KLaZr2O6 (Pmm2), P = 8 GPa | DFT (PBEsol) | unit-cell edge length a 4.019 angstrom | b lattice parameter 8.188 angstrom | cell parameter along the c axis 4.030 angstrom | volumetric mass density 5.715 g/cc | average nearest-neighbour interatomic distance 2.161 angstrom | d_min(K–first shell) 2.816 angstrom
CsW3O9 (P6/mmm), uniaxial strain ε = +1% along [0001] | DFT (PBEsol) | unit-cell edge length a 7.418 angstrom | cell parameter along the c axis 3.865 angstrom | volumetric mass density 7.470 g/cc | average nearest-neighbour interatomic distance 2.030 angstrom | d_min(Cs–first shell) 3.339 angstrom | maximum first-shell bond length around cesium 4.182 angstrom
MgMnCr4O8 (I-4m2) | PBE+U | unit-cell edge length a 6.049 angstrom | cell parameter along the c axis 8.488 angstrom
cubic barium zirconate (Pm-3m), uniaxial strain ε = +1.6% along [111] | DFT-LDA | unit-cell edge length a 4.171 angstrom | volumetric mass density 6.330 g/cc | average nearest-neighbour interatomic distance 2.254 angstrom | d_min(Zr–first shell) 2.085 angstrom | maximum first-shell bond length around zirconium 2.085 angstrom | mean transverse strain ε_trans -0.444 %; vs measured: unstrained BaZrO3 (cubic, Pm-3m): a = 4.185 Å, density 6.26 g/cm³ (theoretical (X-ray) density)
Co2NiSi6 (Immm) | DFT-LDA | unit-cell edge length a 3.748 angstrom | b lattice parameter 5.301 angstrom | cell parameter along the c axis 11.23 angstrom | volumetric mass density 5.137 g/cc | average nearest-neighbour interatomic distance 2.286 angstrom
Al5P4As (I-4) | DFT (PBEsol) | unit-cell edge length a 8.711 angstrom | cell parameter along the c axis 5.510 angstrom | volumetric mass density 2.651 g/cc | average nearest-neighbour interatomic distance 2.377 angstrom
La8Te (P-62m), biaxially strained by +4.5% in the (11-20) plane | DFT (PBEsol) | unit-cell edge length a 9.816 angstrom | cell parameter along the c axis 4.000 angstrom | volumetric mass density 6.442 g/cc | average nearest-neighbour interatomic distance 3.383 angstrom | d_min(Te–first shell) 3.220 angstrom | maximum first-shell bond length around tellurium 4.000 angstrom
SrSnZr2O6 (Pmm2) | DFT (PBE) | unit-cell edge length a 4.107 angstrom | b lattice parameter 8.296 angstrom | cell parameter along the c axis 4.337 angstrom | volumetric mass density 5.447 g/cc | average nearest-neighbour interatomic distance 2.132 angstrom
WMoRuO9 (P4mm), biaxially strained by -1% in the (110) plane | DFT (PBEsol) | unit-cell edge length a 3.769 angstrom | cell parameter along the c axis 11.19 angstrom | volumetric mass density 5.481 g/cc | average nearest-neighbour interatomic distance 1.871 angstrom | d_min(O–first shell) 1.844 angstrom | maximum first-shell bond length around oxygen 1.888 angstrom
Na2ScBiSb (P4/nmm), P = 1 GPa | DFT (PBEsol) | unit-cell edge length a 4.196 angstrom | cell parameter along the c axis 16.51 angstrom | volumetric mass density 4.816 g/cc | average nearest-neighbour interatomic distance 3.008 angstrom | d_min(Bi–first shell) 2.984 angstrom | maximum first-shell bond length around bismuth 3.407 angstrom
orthorhombic germanium monosulfide, uniaxial strain ε = +2% along [001] | rev-vdW-DF2 | unit-cell edge length a 10.54 angstrom | b lattice parameter 3.657 angstrom | cell parameter along the c axis 4.362 angstrom | volumetric mass density 4.135 g/cc | average nearest-neighbour interatomic distance 2.460 angstrom | d_min(Ge–first shell) 2.460 angstrom; vs measured: GeS (orthorhombic layered, Pnma): a = 10.494, b = 3.642, c = 4.305 Å (single crystal, 300 K, single-crystal XRD, on the paper's own axes); unstrained GeS (orthorhombic, Pnma): density 4.24 g/cm³ (single crystal, calculated from X-ray cell)
ε-Hf3N2, biaxially strained by +2% in the (0001) plane | r2SCAN meta-GGA | unit-cell edge length a 3.272 angstrom | cell parameter along the c axis 23.04 angstrom | volumetric mass density 13.14 g/cc | average nearest-neighbour interatomic distance 2.287 angstrom | d_min(N–first shell) 2.270 angstrom | maximum first-shell bond length around nitrogen 2.312 angstrom; vs measured: unstrained Hf3N2 (ε, R-3m): a = 3.206, c = 23.26 Å (X-ray powder diffraction)
HfSn3O8 (Pmmm), P = 4.5 GPa | DFT (PBEsol) | unit-cell edge length a 3.526 angstrom | b lattice parameter 5.038 angstrom | cell parameter along the c axis 7.197 angstrom | volumetric mass density 8.604 g/cc | average nearest-neighbour interatomic distance 2.170 angstrom | d_min(O–first shell) 2.169 angstrom
ScZrPt4 (F-43m) | DFT (PBEsol) | unit-cell edge length a 7.426 angstrom | volumetric mass density 14.87 g/cc | average nearest-neighbour interatomic distance 2.774 angstrom
Zr2PtNi (Amm2) | DFT (PBEsol) | unit-cell edge length a 4.136 angstrom | b lattice parameter 3.370 angstrom | cell parameter along the c axis 10.08 angstrom | volumetric mass density 10.31 g/cc | average nearest-neighbour interatomic distance 2.696 angstrom | d_min(Ni–first shell) 2.680 angstrom
2H-WSe2 (P63/mmc), -1% biaxial strain in the (0001) plane | PBE+D3(BJ) | unit-cell edge length a 3.248 angstrom | cell parameter along the c axis 12.84 angstrom | volumetric mass density 9.676 g/cc | average nearest-neighbour interatomic distance 2.530 angstrom | d_min(W–first shell) 2.530 angstrom | maximum first-shell bond length around tungsten 2.530 angstrom; vs measured: unstrained WSe2 (P63/mmc): a = 3.289, c = 12.988 Å; unstrained WSe2 (hexagonal, P63/mmc): density 9 g/cm³